Formula  Symmetry  Case  measured  Method  Remark  Highest-frequency Γ mode without LO–TO splitting [cm⁻¹]
AlB2-type calcium disilicide  P6/mmm  at a pressure of 2.5 GPa  CaSi2 (layered Zintl phase, R-3m) at ambient pressure: highest zone-centre phonon 415 cm⁻¹ (powder, Raman spectroscopy)  DFT-PBEsol  without LO-TO splitting  446